First-principles data

When Mn5Pt2Pd3 (P2/m, monoclinic) (biaxially strained by +1.2% in the (010) plane) is calculated with GGA-PBE, the magnetic moment per atom is 2.22 Bohr magnetons per atom.
We ran r²SCAN on CoCuAl2 (P4mm, tetragonal) and found that its magnetic moment per atom is 0.22 Bohr magnetons per atom.
We ran TASK on NaMnBi (P4/nmm) (+1.5% biaxial strain in the (110) plane) and found that its magnetic moment per atom is 0.00 Bohr magnetons per atom.
When Fe6Co5Pt (Pmmm, orthorhombic) is calculated with rSCAN, the magnetic moment per atom is 2.29 Bohr magnetons per atom.
We ran GGA-PBEsol on Fe2CoPdB2 (Cm, monoclinic) (using the Fe2CoNiB2 cell parameters) and found that its magnetic moment per atom is 0.76 Bohr magnetons per atom.
When Fe5Mn3 (Cmmm, orthorhombic) is calculated with GGA-PBE (remark: doubtful), the magnetic moment per atom is 1.60 Bohr magnetons per atom.
When Eu2CdAs2 (Cmc21, orthorhombic) is calculated with PBE+U, the magnetic moment per atom is 2.80 Bohr magnetons per atom.
When a sheet of NiO (on the lattice of CuO) is calculated with HSE, the magnetic moment per atom is 0.52 Bohr magnetons per atom.
When Li2Fe3TaO8 (C2/m, monoclinic) is calculated with PBE+U, the magnetic moment per atom is 0.36 Bohr magnetons per atom.
When LaCrO3 (R-3c, rhombohedral) is calculated with GGA-PBE, the magnetic moment per atom is 0.00 Bohr magnetons per atom.
When Ce2GdO3 (P-3m1, trigonal) is calculated with GGA-PBEsol, the magnetic moment per atom is 1.11 Bohr magnetons per atom.
When MgCd2CuO4 (Amm2, orthorhombic) is calculated with SCAN, the magnetic moment per atom is 0.12 Bohr magnetons per atom.
We ran GGA-PBE on Sr2CrWO6 (Fm-3m, cubic) and found that its magnetic moment per atom is 0.20 Bohr magnetons per atom.
When Cr4Sn2CN (P-3m1) is calculated with WC, the magnetic moment per atom is 0.50 Bohr magnetons per atom.
Measurements on CrSiTe3 (R-3) find a saturation moment per atom of 0.6 μB (layered van der Waals honeycomb, single crystal, 2 K, isothermal magnetization). When CrSiTe3 (R-3, rhombohedral) is calculated with TASK, the magnetic moment per atom is 0.60 Bohr magnetons per atom.
We ran GGA-PBE on Zr2Mo2InTe8 (Imm2, orthorhombic) and found that its magnetic moment per atom is 0.04 Bohr magnetons per atom.
When Fe3GeS4O (P-6m2, hexagonal) is calculated with SCAN, the magnetic moment per atom is 1.33 Bohr magnetons per atom.
When Tl2CrMnCl6 (P4/mmm, tetragonal) is calculated with SCAN, the magnetic moment per atom is 0.90 Bohr magnetons per atom.
We ran GGA-PBE on ordered Ta0.5Nb0.5Co2 (P-3m1, trigonal) (+2% (0001) biaxial strain, out-of-plane dimension fixed) and found that its magnetic moment per atom is 0.42 Bohr magnetons per atom.
When Ba2TiMnSb4 (I-4m2, tetragonal) (+2.25% [110]/[001] shear strain) is calculated with GGA-PBEsol (remark: doubtful), the magnetic moment per atom is 0.38 Bohr magnetons per atom.
As measured, unstrained SrRuO3 (orthorhombic perovskite, Pnma) has a saturation moment per atom of 0.28 μB. We ran vdW-DF-cx on tetragonal SrRuO3 (I4/mcm, tetragonal) (biaxially strained by -1.2% in the (001) plane) and found that its magnetic moment per atom is 0.31 Bohr magnetons per atom.
We ran PBE+D2 on Co6GeSi5 (Pmm2, orthorhombic) and found that its magnetic moment per atom is 0.20 Bohr magnetons per atom.
When Mn2Rh2SbPb3 (Pm, monoclinic) is calculated with RPBE, the magnetic moment per atom is 0.00 Bohr magnetons per atom.
We ran GGA-PBE on CoF2 (P42/mnm, tetragonal) (-3.6% (001) biaxial strain, out-of-plane dimension fixed) and found that its magnetic moment per atom is 0.00 Bohr magnetons per atom.
We ran GGA-PBE on Li2NaCrF6 (Fm-3m, cubic) and found that its magnetic moment per atom is 0.30 Bohr magnetons per atom.
We ran r²SCAN+rVV10 on CdI2-type VTe2 (ε_[0001] = +3%, uniaxial) and found that its magnetic moment per atom is 0.44 Bohr magnetons per atom.
When NiCrO4 (Cmcm, orthorhombic) (ε_[100] = -1%, uniaxial) is calculated with r²SCAN, the magnetic moment per atom is 0.33 Bohr magnetons per atom.
We ran PBEsol+U on K2CoF4 (Fmmm, orthorhombic) and found that its magnetic moment per atom is 0.00 Bohr magnetons per atom.
When RuFe2Ni (P4/mmm, tetragonal) (at 15 gigapascals) is calculated with DFT-LDA, the magnetic moment per atom is 1.13 Bohr magnetons per atom.
When Ba4NbV6O16 (I-43m) is calculated with r²SCAN, the magnetic moment per atom is 0.41 Bohr magnetons per atom.
When Co6PtNi (P-6m2, hexagonal) (ε_[0001] = -1.6%, uniaxial) is calculated with GGA-PBEsol, the magnetic moment per atom is 1.36 Bohr magnetons per atom.
When Ba3RhFeO6 (R-3c) is calculated with r²SCAN, the magnetic moment per atom is 0.46 Bohr magnetons per atom.